First-principles data

Formula & Space group & System & experimental value & Theory & Remark & Result \\
\hline
NiCo & Pm-3m & - & - & PET-OMat-S (machine-learned potential) & - & heat of formation 0.15 eV/atom \\
SnInCu$_{6}$ & P$\bar{6}$m2 & - & - & GAM & - & volume 14.9 Å³/atom \\
CuRh$_{8}$ & I4/mmm & - & - & SevenNet-l3i5 (machine-learned potential) & - & stiffness matrix element C44 141.5 GPa; Voigt-Reuss-Hill Poisson ratio ν$_{VRH}$ 0.326; speed of sound (longitudinal, polycrystalline) 5.640 km s⁻¹; polycrystalline shear wave velocity 2.866 km s⁻¹; θ$_{D}$^el 396.5 K \\
NiPtZr$_{2}$ & P2$_{1}$/m & - & - & PBEsol & - & calculated band gap 0.00 eV \\
ordered TiGa$_{0.5}$Al$_{1.5}$ & R$\bar{3}$m & - & - & PBEsol & without LO-TO splitting & highest phonon wavenumber at q = 0 (without LO–TO splitting) 541 cm^-1 \\
K$_{2}$TeI$_{6}$ (potassium hexaiodotellurate) & I4/m & - & - & WC & doubtful: it includes the strain energy of another functional's geometry & heat of formation -0.94 eV/atom \\
LaNd2SnO & P4/mmm & -1% biaxial strain in the (001) plane & - & HISS & - & calculated band gap 0.00 eV \\
Fe2P-type palladium silicide & - & -2% isotropic strain within the (10$\bar{1}$0) plane & unstrained Pd2Si (P-62m): volume = 13.94 Å³/atom (diffraction) & r2SCAN+rVV10 & - & volume 13.8 Å³/atom \\